How well do first-principles methods describe Au6Hg5 (P63/mcm)?

Density: calculated: r²SCAN 16.19 g/cm³ | measured: 16.875 g/cm³ (hexagonal, in equilibrium with Hg, X-ray density); 16.67 g/cm³ (hexagonal, X-ray density)
Volume: calculated: r²SCAN 20.36 Å³/atom | measured: 19.54 Å³/atom (diffraction)